Simulation summary

crystal & space group & system & method & remark & energy of formation [eV per atom] & experiment \\
\hline
Y2O3 & Pccn & - & DFT-PBE & doubtful: it includes the strain energy of another functional's geometry & -3.44 & Y2O3 (Ia-3): formation enthalpy = -1905.3 kJ/mol, or -3.9494 eV/atom (298 K) \\
FeNiB$_{8}$ & C2/m & - & PET-OMat-S (machine-learned potential) & - & 0.05 & - \\
ZrBr$_{4}$ (zirconium tetrabromide) & P2/c & - & DFT (LDA) & doubtful: it includes the strain energy of another functional's geometry & -1.72 & ZrBr4 (Pa-3): formation enthalpy = -760.7 kJ/mol (single crystal, 298.15 K, solution calorimetry) \\
ordered Ge$_{1.5}$Si$_{1.5}$C & P3m1 & - & WC & doubtful: it includes the strain energy of another functional's geometry & 0.45 & - \\
ordered Sn$_{0.5}$Si$_{0.5}$C$_{4}$ & Cm & - & PET-OMat-S (machine-learned potential) & - & 0.73 & - \\
ScFe$_{3}$Mn$_{3}$Sn$_{6}$ & P6mm & - & SevenNet-0 (machine-learned potential) & - & -0.15 & - \\
Cu$_{7}$GeO$_{8}$ & Cm & - & rev-vdW-DF2 & - & -0.66 & - \\
InGaAlN$_{3}$ & P3m1 & - & PW91 & doubtful: it includes the strain energy of another functional's geometry & -0.54 & - \\
ScGaSi$_{2}$O$_{7}$ & C2 & - & DFT (LDA) & doubtful: it includes the strain energy of another functional's geometry & -3.13 & - \\
Li$_{3}$Zn & I4/mmm & - & DFT-PBE & - & -0.10 & - \\
ScBa$_{2}$NbO$_{6}$ & P4/mmm & - & DFT-PBEsol & - & -3.18 & - \\
PbZnS$_{2}$ & P3m1 & - & DFT-PBEsol & - & -0.50 & - \\
Cr$_{4}$GaSiC$_{2}$ & P$\bar{6}$m2 & - & DFT-PBEsol & - & -0.23 & - \\
ordered Cd$_{0.5}$Hg$_{0.5}$V$_{2}$O$_{4}$ & F$\bar{4}$3m & - & DFT (LDA) & not the ground state & -2.05 & - \\
YSc$_{2}$InN$_{4}$ & I4/mmm & - & PET-MAD-S 1.6 (machine-learned potential) & - & -1.54 & - \\
GePb$_{2}$C$_{3}$ & P3m1 & - & rev-vdW-DF2 & - & 1.34 & - \\
RbCdBr$_{3}$ (rubidium cadmium bromide) & P6$_{3}$mc & - & rSCAN & - & -1.52 & RbCdBr3 (Pnma): formation enthalpy = -727 kJ/mol (by solution calorimetry) \\
TaVMoC$_{2}$ & R3m & - & WC & doubtful: it includes the strain energy of another functional's geometry & -0.44 & - \\
ordered WS$_{1.25}$Se$_{0.75}$ & Pm & Pm ordering, 55% unlike pairs & PET-OMat-S (machine-learned potential) & doubtful: it includes the strain energy of another functional's geometry & -0.70 & - \\
TaAg & Cmmm & - & PW91 & doubtful: it includes the strain energy of another functional's geometry & 0.34 & - \\
Na$_{2}$H$_{2}$OS & Pm & - & vdW-DF-C09 & - & -1.16 & - \\
PbYGaO$_{4}$ & I4mm & - & MACE-MPA-0+D3(BJ) (machine-learned potential) & - & -2.34 & - \\
SnAs2CSe5 & P3m1 & - & DFT (LDA) & - & 0.42 & - \\
Zr2STe3 & P-3m1 & - & rev-vdW-DF2 & - & -0.97 & - \\